Calculated properties

[DFT (r2SCAN)] Ru2Ga3 (I4/mmm): formation energy per atom = -0.35 eV/atom
[rev-vdW-DF2] ordered Cd₀.₅Zn₀.₅S (I4̄2d, No. 122): formation energy per atom = -0.79 eV/atom
[SG4] CsInSe₂ (I4̄m2, No. 119): bulk modulus K = 28 GPa
[r2SCAN+D3(BJ)] davemaoite (calcium metasilicate) (Pm3̄m, No. 221): calculated minimum vertical band gap = 6.127 eV
[PET-OMat-S (machine-learned potential)] ordered Ga₂Te₁.₅Se₁.₅ (P1, No. 1): volume = 30.0 Å³ per atom
[DFT (LDA)] 2H-MoTe2 (P63/mmc), -1.5% uniaxial strain along [0001]: volume = 23.4 Å³ per atom; vs lab value: unstrained MoTe2 (P63/mmc): volume = 24.96 Å³/atom (diffraction)
[DFT (r2SCAN)] Y₂RhGa₃ (Cm, No. 8): DOS within ~0.2 eV of EF = 0.555 states/eV per atom
[r2SCAN+D3(BJ)] Cu₂TlGaSe₄ (I4̄, No. 82) (remark: doubtful: it includes the strain energy of another functional's geometry): formation energy per atom = -0.41 eV/atom
[r2SCAN+rVV10] germanium diselenide (P4₁2₁2, No. 92): volume = 26.7 Å³ per atom
[WC] LuInTe₂ (R3m, No. 160): calculated E_gap = 0.00 eV
[DD-RSH-CAM] BCl (P42/nmc), at 2 GPa: calculated E_gap = 5.40 eV
[DFT (r2SCAN)] Nb₂Ge₃ (I4/mmm, No. 139): formation energy per atom = -0.17 eV/atom
[HSE03] GaBAs₂ (P3m1, No. 156), biaxial ε∥ = +2.4%, (0001) plane: calculated E_gap = 0.48 eV
[PET-OMAD-S+D3(BJ) (machine-learned potential)] HfSeS (P-3m1), 2 + 2 superlattice: lattice thermal conductivity (κxx + κyy + κzz)/3 at 300 K = 8.410 W/mK, lattice thermal conductivity κ⊥ (normal to c) at 300 K = 11.39 W/mK, κph ∥ c at 300 K = 2.455 W/mK, directionally averaged lattice thermal conductivity at 300 K without isotope scattering = 8.521 W/mK
[DFT (r2SCAN)] MgZn₂O₃ (Cmc2₁, No. 36): crystallographic density Dx = 4.760 g/cm3, average nearest-neighbor distance = 1.966 Å, lattice constant a = 9.732 Å, lattice parameter b = 5.619 Å, lattice parameter c = 5.182 Å, ⟨d⟩ from the O site to its 4 NNs = 1.973 Å
[DFT (r2SCAN)] CdInAsS (R3m, No. 160), +0.75% [0001] uniaxial strain: volume = 27.2 Å³ per atom